compound; space group; case; functional; remark; result; measured
scheelite lutetium vanadate; -; yttrium-on-lutetium substitution, 1 in 4; SG4; -; substitution energy E_sub -0.34 eV; -
Sc2FePt; Fm-3m; -; HSE12s; -; electronic DOS in a window of about ±0.4 eV centered on the Fermi energy 0.188 states/eV per atom; -
Cs2ZrI3Cl3; Fmm2; Te substituting for Cl (site 2 of 2), 16.7% Te; GGA-PBEsol; -; calculated gap between the highest occupied and lowest unoccupied levels 0.000 eV; -
Pd2AuZn6; P-62m; (10-10) surface, 19.1 Å film; r²SCAN; -; vacuum work function 4.62 eV; -
HfSnS₂Te₂; Cm, no. 8; neutral tin vacancy (next to 2 S and 4 Te), 36-atom cell; HSE12s; doubtful: the average over energy may be far from the value at the Fermi level itself, and can even change the other way; electronic DOS in a window of about ±0.4 eV centered on the Fermi energy 0.137 states/eV per atom; -
In₅GaP₆; C222, no. 21; neutral indium vacancy (site 3 of 3), 24-atom cell, from the pure elements; r²SCAN; -; E_f 4.57 eV; -
Pt₂Pd₂Sn(110) surface; C2/m, no. 12; 10.2 Å film; GGA-PBEsol; -; electronic DOS in a window of about ±0.2 eV centered on the Fermi energy 0.797 states/eV per atom; -
hafnium trisulphide (HfS₃); P2₁/m, no. 11; titanium-on-hafnium substitution, 1 in 8; HSE06+D3(BJ); -; "calculated widest gap in the density of states around EF 1.837 eV; calculated gap between the highest occupied and lowest unoccupied levels 1.837 eV"; undoped HfS3 (P21/m): band gap 1.95 eV
Cu₃IrIn₈; Pm3̄m, no. 221; -; HSE; doubtful; "electronic DOS in a window of about ±0.4 eV centered on the Fermi energy 0.352 states/eV per atom; G_VRH 34.12 GPa; Young's modulus E in the Hill approximation 88.22 GPa; E_mix (ref. IrIn₂ and CuIn₂, both Fm3̄m) -8.128 meV per atom; Voigt-Reuss-Hill Poisson ratio ν_VRH 0.293; isotropic aggregate VP 3.713 km s⁻¹"; -
K2AgCuTe2; P-6m2; Ba substituting for K, 1 in 8; r²SCAN; -; "a 4.670 angstrom; unit-cell parameter c 9.721 angstrom; avg. dopant–NN distance (12 neighbors) 3.605 angstrom; ΔV_atom/V_atom 0.539 %"; -
BaPdO₃; C2/m, no. 12; -; mBJ; doubtful; CBM effective mass 1.44 m_0; -
BaZnIn; C2/m; (010) surface, 10.0 Å film; HSE; -; electronic DOS in a window of about ±0.2 eV centered on the Fermi energy 0.548 states/eV per atom; -